First-principles data

Q: What does r2SCAN give for the (001) face of tetragonal divanadium pentoxide (space group P4/n, no. 85)?
A: The ionization potential (IP) is 8.50 eV.

Task: estimate the r2SCAN result for tetragonal zinc carbodiimide (space group I-4m2, no. 119).
Answer: high-frequency dielectric constant ε∞ (r2SCAN) 3.50

Task: estimate the r2SCAN result for the (0001) face of rhombohedral CaY3O2N2 (space group R-3m, no. 166).
Answer: surface energy per unit area 1.29 J/m²

Q: What does r2SCAN give for rhombohedral ordered Ga0.25Al0.75 (space group R-3m, no. 166)?
A: The net magnetic moment μ is 0.00 μB per atom.

Task: estimate the r²SCAN+rVV10 result for monoclinic germanium(II) bromide (space group P21/m, no. 11).
Answer: bulk modulus 11 GPa

Task: estimate the r2SCAN result for Li6Mg2CdSi3Te12 (space group I-4).
Answer: E_f -0.72 eV atom⁻¹

Q: What does r²SCANh give for tetragonal La2MoO6 (space group I-42m, no. 121)?
A: The computed min. direct gap is 4.98 eV, the computed electronic band gap Eg with SOC included is 4.85 eV, the density is 5.26 g cm⁻³ and the signed distance to the hull of all other phases (positive above) is 84 meV per atom.
As measured, it has a band gap of 3.65 eV (powder, absorption edge from reflection spectrum).

Q: What does r²SCAN+U, with HSE06's ε∞ give for monoclinic Ca3Fe7Si6O24 (space group C2, no. 5)?
A: The highest optical phonon frequency for q → 0 including the nonanalytic term is 1003 cm-1 and the largest principal refractive index is 1.92.

Q: What does r2SCAN give for rhombohedral ScBe6C4 (space group R-3m, no. 166)?
A: The E_f is -0.31 eV atom⁻¹.

Task: estimate the r²SCAN+U result for trigonal LaTiSbO6 (space group P312, no. 149).
Answer: bulk modulus 145 GPa

Q: What does HSE06 give for CsGa3Sb4 (space group C222)?
A: The computed Eg is 1.02 eV.

Task: estimate the r2SCAN result for orthorhombic hafnium(IV) oxide (space group Pbca, no. 61).
Answer: shear modulus of elasticity 81 GPa and elastic modulus 213 GPa
In the lab, HfO2 (P21/c) shows a shear modulus of 109.2 GPa (powder, sonic resonance at room temperature) and a Young's modulus of 283.6 GPa (powder, sonic resonance at room temperature).